Calculated properties

Q: What does PBEsol give for KLiTe (P4/nmm) (-1% biaxial strain in the (001) plane)?
A: The volume is 29 Å³/atom.
Experiment gives unstrained KLiTe (P4/nmm) a volume of 30.12 Å³/atom (diffraction).

Q: What does PBE+D3(BJ) give for MoReS₃Te (P3m1) (under 1 GPa)?
A: The volume is 19 Å³/atom.

Q: What does MACE-MPA-0 (machine-learned potential) give for KLaRu₂O₆ (I-42m) ((001) in-plane biaxial strain of +1.5%)?
A: The volume is 13 Å³/atom.

Q: What does r2SCAN give for LiI (lithium iodide) (P6₃mc)?
A: The volume is 33 Å³/atom.
When LiI (Fm-3m) is measured, the volume is 27.00 Å³/atom (diffraction).

Task: estimate the LDA result for SnGe3 (R3m).
Answer: volume 25 Å³/atom

Q: What does PBE+U give for SrGd₂Pd₆P₆ (Immm)?
A: The volume is 17 Å³/atom.

Q: What does optB88-vdW give for Pt₂Cd₃Sn (R3m)?
A: The volume is 23 Å³/atom.

Q: What does LDA give for Li3Mg (Fm-3m)?
A: The volume is 19 Å³/atom.